compound	space group	system	measured	theory	remark	result
Ag2HgSnTeSe3	Cm	-	-	PET-OMat-S (machine-learned potential)	-	formation energy per atom -0.2 eV/atom
ordered KSe0.75S0.25	P3m1	-	-	r2SCAN meta-GGA	-	density 2.670 g cm⁻³; average nearest-neighbour interatomic distance 2.835 angstrom; lattice constant a 5.211 angstrom; lattice parameter c 11.25 angstrom; average distance between each S atom and its closest neighbour 2.291 angstrom; average distance between each Se atom and its closest neighbour 2.383 angstrom
Ni9CdIn2	P-3m1	-	-	PBEsol+SOC	-	net magnetization 0.2 μB/atom
In2SnS	I-42d	+1.5% axial strain in the [110] direction	-	r2SCAN meta-GGA	-	average strain perpendicular to the loading direction -0.430 %
Nb3Ta2Mo2	R-3m	-	-	r2SCAN meta-GGA	-	density 11.48 g cm⁻³; average nearest-neighbour interatomic distance 2.743 angstrom; lattice constant a 4.606 angstrom; lattice parameter c 19.67 angstrom; average of the 14 shortest interatomic distances from the Ta site 3.006 angstrom
SrZnCdGeSi	C2	-	-	r2SCAN meta-GGA	doubtful: the cell and its end members may not have kept one structure	enthalpy of mixing ΔH_mix from the I4mm end members SrZn2GeSi and SrCd2GeSi 27.72 meV/atom
AgCaCoH6	F-43m	-	-	r2SCAN meta-GGA	-	low-frequency dielectric constant 11
OsTl2	I4/mmm	-	-	TM	-	average volume per atom 21 Å^3/atom
ordered Sn0.5Ge0.25Si0.25O2	Cmm2	-	-	r2SCAN meta-GGA	-	wavenumber of the lowest-lying optical phonon at the Brillouin zone centre (negative if imaginary) 147.0 cm^-1; κ_l,avg (300 K) 19.61 W/(m K); mean κ_lat of the monoisotopic crystal at room temperature 20.25 W/(m K)
AgZnVS2O2	C2	-	-	BLYP	-	directionally averaged hole effective mass (harmonic mean) 0.801 mₑ
hexagonal molybdenum phosphide	-	(11-20) in-plane biaxial strain of +3%, no out-of-plane cell relaxation	-	PET-OMat-S (machine-learned potential)	-	elastic strain energy 42.42 meV/atom; average of the two in-plane principal stresses (tension taken as positive) 14.54 GPa
Mo4AuC2As	P-6m2	with the lattice vectors of Ta4AuC2As	-	DFT-LDA	-	average DOS within approximately ±0.2 eV of the Fermi level 0.664 states/eV per atom
Sc2LaCu	P4mm	-	-	PET-OMat-S (machine-learned potential)	-	bulk modulus B 52 GPa
RbHgBiBr3Cl3	P1	-	-	SOGGA	doubtful: it includes the strain energy of another functional's geometry	formation energy per atom -1.1 eV/atom
3R-NbS2	R3m	+0.5% biaxial strain in the (0001) plane	unstrained NbS2 (2H, P63/mmc): band gap = 0 eV (a metal, no gap)	HSE06+D3(BJ)	-	computed energy gap 0.0 eV
Si2GeAl	Cm	-	-	DFT (PBEsol)	-	average DOS within approximately ±0.2 eV of the Fermi level 0.347 states/eV per atom; average v_F 8.914 10⁵ m/s; directionally averaged bare plasma frequency 7.876 eV; orientationally averaged ρλ figure of merit 9.064 10⁻¹⁶ Ω m²
TaCo2B2	I4/mmm	-	-	HSE03	-	elastic tensor component C33 584.3 GPa; elastic tensor component C44 233.4 GPa; ν_VRH 0.228; speed of sound (longitudinal, polycrystalline) 7.322 km/s; isotropic aggregate V_S 4.348 km/s; Debye temperature (elastic) 679.2 K
PbHgSeTe	Cm	-	-	DFT (PBEsol)	-	average volume per atom 32 Å^3/atom
Au2CdI4	P-42m	-	-	DD-RSH-CAM	-	computed energy gap 2.6 eV
K3WS4	I-43m	-	-	HSE06 hybrid DFT	-	formation energy per atom -1.0 eV/atom
TiNbRu3Ga	Amm2	-	-	r2SCAN meta-GGA	-	average volume per atom 15 Å^3/atom
ScB4N5	I-4m2	-	-	MACE-MPA-0 (machine-learned potential)	-	average volume per atom 7 Å^3/atom
ordered AlP0.6As0.4	R3m	(0001) biaxial strain, ε = +1.2%	-	r2SCAN meta-GGA	-	elastic strain energy 3.597 meV/atom; average of the two in-plane principal stresses (tension taken as positive) 2.213 GPa
MgSc2ZrO6	R3	-	-	SevenNet-0 (machine-learned potential)	-	elastic tensor component C44 71.11 GPa; ν_VRH 0.307; speed of sound (longitudinal, polycrystalline) 7.730 km/s; isotropic aggregate V_S 4.082 km/s; Debye temperature (elastic) 593.7 K
Zr3NiO	Cmcm	+1.5% biaxial strain in the (010) plane, other dimensions held	-	r2SCAN meta-GGA	-	average nearest-neighbour interatomic distance 2.388 angstrom; shortest O nearest-neighbour distance 2.306 angstrom; longest center-to-vertex distance in the O coordination polyhedron 2.346 angstrom
CsLiO2Cl	Cm	-	-	r2SCAN meta-GGA	-	average volume per atom 24 Å^3/atom
TiMoCo6	P4/mmm	-	-	PET-OMat-S (machine-learned potential)	-	elastic tensor component C44 160.1 GPa; ν_VRH 0.261; speed of sound (longitudinal, polycrystalline) 6.300 km/s; isotropic aggregate V_S 3.581 km/s; Debye temperature (elastic) 526.0 K
NbV2C	Cmcm	-	-	PET-OMat-S (machine-learned potential)	-	formation energy per atom -0.4 eV/atom
TaW2Ti	Imm2	-	-	AM05	-	average volume per atom 16 Å^3/atom
ordered In0.2Ga0.8N	I-4m2	-	In0.2Ga0.8N (alloy, P63mc): band gap = 2.66 eV (film, 45 nm, band-edge photoluminescence peak)	GW (G₀W₀@r2SCAN)	-	computed energy gap 2.1 eV
Cs2AuH	R-3m	-	-	HSE06 hybrid DFT	-	lattice constant a 4.854 angstrom; lattice parameter c 24.54 angstrom; density 4.615 g cm⁻³; average nearest-neighbour interatomic distance 3.393 angstrom
TiTa2AlC2	P63/mmc	-	-	DFT (PBEsol)	-	average volume per atom 13 Å^3/atom